First-principles data

PET-OMat-S (machine-learned potential) gives Hf$_4$ZrCN$_4$ (space group R3m) (remark: without LO-TO splitting) an ω$_{max}$(Γ) of 598 cm⁻¹.
PET-MAD-S 1.6 (machine-learned potential) predicts that Ge3Si (space group P3m1) (-1.5% uniaxial strain along [0001], other dimensions held) (remark: without LO-TO splitting) has an ω$_{max}$(Γ) of 402 cm⁻¹.
GGA-PBE predicts that ordered CuAl$_{0.5}$Ga$_{0.5}$O$_2$ (space group P$\bar{3}$m1) (remark: without LO-TO splitting) has an ω$_{max}$(Γ) of 747 cm⁻¹.
PET-OMat-S (machine-learned potential) predicts that ordered Ga$_{0.5}$Al$_{0.5}$P$_{0.5}$Sb$_{0.5}$ (space group Pmm2) (remark: without LO-TO splitting) has an ω$_{max}$(Γ) of 381 cm⁻¹.
MACE-MPA-0 (machine-learned potential) gives L12 Pt$_3$Sn (remark: without LO-TO splitting) an ω$_{max}$(Γ) of 160 cm⁻¹.
r²SCAN gives CsCl-type LaHg (space group Pm-3m) (-1.5% biaxial strain in the (001) plane) (remark: without LO-TO splitting) an ω$_{max}$(Γ) of 76 cm⁻¹.
PBE+D3(BJ) gives β-gallium selenide (space group P6$_3$/mmc) (remark: without LO-TO splitting) an ω$_{max}$(Γ) of 304 cm⁻¹. Experimentally, GaSe (P63/mmc) has a highest zone-centre phonon of 306.4 cm⁻¹ (hexagonal layered (beta), single crystal, Raman scattering).
GGA-PBEsol gives GaAlN2 (space group P4/mmm) (-0.8% biaxial strain in the (001) plane) (remark: without LO-TO splitting) an ω$_{max}$(Γ) of 633 cm⁻¹.